IrVO$_{4}$ (space group No. 30) by DFT-HSE06 => theoretical least direct gap 0.87 eV
NaRa$_{2}$IO$_{6}$ (space group No. 225) by DFT-r2SCAN => net magnetic moment 0.0 μB/atom
Al$_{4}$GeO$_{8}$ (space group No. 12) by DFT-HSE06 => theoretical least direct gap 6.05 eV, density 4.00 g/cm³, energy above competing phases 13 meV/atom; vs measured: Al4GeO8 (phase not stated): density 3.63 g/cm³
Lu$_{3}$PdZn$_{2}$In$_{3}$ (space group No. 189), element: H by DFT-r2SCAN => mean binding energy of H in the voids 0.55 eV per atom, swelling on filling with H -0.1 %, H atoms taken up per formula unit 1, energy above rivals once filled with H -9 meV per atom, size of the change of volume for each H atom added 0.1 Å³
Si$_{3}$I$_{6}$Cl$_{2}$ (space group No. 5) by rev-vdW-DF2 => volume 38 Å³/atom
Li$_{2}$SrGeS$_{4}$ (space group No. 121) by DFT-r2SCAN => volume 21 Å³/atom; vs measured: volume 20.73 Å³/atom (293 K, diffraction)
BaPb$_{2}$F$_{6}$ (space group No. 174) by HSEsol => volume 16 Å³/atom
Lu2Ni8Be9 (space group R-3m) by DFT-r2SCAN => formation energy -0.3 eV/atom
PdPtS2 (space group Pmmm) by r2SCAN+rVV10 => volume 19 Å³/atom
BaSc2F8 (space group Fm-3m) by DFT-HSE06 => theoretical least direct gap 8.73 eV
Cs$_{2}$ReO$_{2}$F$_{4}$ (space group No. 12) by DFT-r2SCAN => formation energy -2.5 eV/atom
calcium metaborate (space group No. 14) by DFT-r2SCAN => volume 9 Å³/atom; vs measured: CaB2O4 (Pccn): volume 10.35 Å³/atom (diffraction)
Tl$_{3}$CdSbO$_{5}$ (space group No. 2) by r2SCAN+rVV10 => volume 19 Å³/atom
AuSnF$_{8}$ (space group No. 12) by DFT-PBE => formation energy -1.6 eV/atom
CsNF$_{6}$ (space group No. 166) by DFT-r2SCAN => net magnetic moment 0.0 μB/atom
CoOs (space group P4/mmm) by DFT-r2SCAN => density 16.71 g/cm³, energy above competing phases 297 meV/atom, cohesive energy 6.13 eV/atom
ordered Ba$_{0.5}$Sr$_{0.5}$Ga$_{2}$H$_{2}$ (space group No. 164) by DFT-r2SCAN => formation energy -0.5 eV/atom
K$_{2}$HfSe$_{3}$ (space group No. 63) by DFT-PBE => formation energy -1.3 eV/atom
CuMnF4 (space group C2/m) by r2SCAN+U (remark: the magnetic order is undecided) => largest atomic moment 4.31 μB, magnetisation 0.67 T, lead of parallel spins over the best other order -28.4 meV per magnetic atom
CuCo$_{2}$InTe$_{4}$ (space group No. 121) by DFT-r2SCAN => volume 28 Å³/atom
Li$_{3}$Zn$_{2}$H$_{5}$(BH$_{4}$)$_{2}$ (space group No. 5) by DFT-PBE => formation energy -0.2 eV/atom
Na$_{2}$ZnTiO$_{4}$ (space group No. 5) by evGW0 from r2SCAN => least direct gap by evGW0 6.45 eV
ErCoB$_{4}$ (space group No. 55) by DFT-r2SCAN => formation energy -0.6 eV/atom
RbMn$_{2}$CuAs$_{2}$ (space group No. 139) by DFT-r2SCAN => volume 24 Å³/atom
LiCaAsO4 (space group I-4) by DFT-r2SCAN => density 3.61 g/cm³, cohesive energy 4.86 eV/atom
potassium monoferrite (space group No. 82) by r2SCAN+U => formation energy -1.7 eV/atom; vs measured: KFeO2 (Pbca): formation enthalpy -1.79 eV/atom (298 K, thermochemical tables)
GdNb$_{2}$B$_{6}$ (space group No. 194) by DFT-r2SCAN => bulk modulus 242 GPa
KMnO2 (space group #59) by r2SCAN+rVV10 => volume 13 Å³/atom
(SeCl$_{3}$)(SO$_{3}$Cl) (space group No. 148) by r2SCAN+D4 => volume 22 Å³/atom
TlMgBr$_{3}$ (space group No. 62) by DFT-HSE06 => theoretical least direct gap 4.31 eV
SrCdGe (space group No. 62) by DFT-r2SCAN => density 5.89 g/cm³, energy above competing phases -57 meV/atom, cohesive energy 2.81 eV/atom, states at Fermi level 0.09 per eV per atom
LaCuO$_{3}$ (space group No. 74) by a study of an altermagnet's splitting in HSE06 (with r2SCAN's k-mesh correction) (remark: from a coarse k-mesh) => mean altermagnetic splitting in HSE06 0.033 eV